## 3R-tungsten diselenide, biaxial ε$_∥$ = +1%, (0001) plane
vdW-DF2 results
volume: 24 Å^3/atom
measured: unstrained WSe2 (P63/mmc): volume 20.26 Å³/atom (diffraction)

## AgBa$_2$CuO$_3$ (space group No. 8)
DFT (r2SCAN) results
volume: 22 Å^3/atom

## Cd4Pd2GaAl (space group P-6m2)
SevenNet-l3i5 (machine-learned potential) results
volume: 19 Å^3/atom

## Au$_2$GeSSe$_2$ (space group No. 36)
DFT (r2SCAN) results
volume: 27 Å^3/atom

## CN$_3$Nb$_2$Ta$_2$ (space group No. 25)
PET-OMat-S (machine-learned potential) results
volume: 11 Å^3/atom

## HfO$_3$Zn (space group No. 161)
DFT-LDA results
volume: 11 Å^3/atom

## Ni$_4$ZnZr (space group No. 216), at a pressure of 2.5 GPa
HSE12s results
volume: 12 Å^3/atom

## Hf5ZrGa3N3 (space group Cm)
DFT (r2SCAN) results
volume: 16 Å^3/atom

## Al$_4$Ti (space group No. 139)
SCAN results
volume: 16 Å^3/atom

## HgMgS$_2$ (space group No. 166), biaxial ε$_∥$ = +0.5%, (0001) plane
SCAN+rVV10 results
volume: 24 Å^3/atom

## SrZn5 (space group F-43m)
DFT (PBEsol) results
volume: 18 Å^3/atom
measured: SrZn5 (Pnma): volume 19.59 Å³/atom (diffraction)

## Ga5AlP4As2 (space group Pmm2)
DFT (PBEsol) results
volume: 21 Å^3/atom

## GeO$_8$Zr$_3$ (space group No. 121), biaxial ε$_∥$ = +2%, (110) plane
DFT (PBEsol) results
volume: 11 Å^3/atom
measured: unstrained GeO8Zr3 (I-42m): volume 10.91 Å³/atom (diffraction)

## CuGaHg$_2$S$_2$Te$_2$ (space group No. 1)
PET-OMat-S (machine-learned potential) results
volume: 27 Å^3/atom

## B$_4$CaV (space group No. 191)
SevenNet-0 (machine-learned potential) results
volume: 10 Å^3/atom

## Bi$_4$Cd$_2$SiSn (space group No. 121)
DFT (r2SCAN) results
volume: 36 Å^3/atom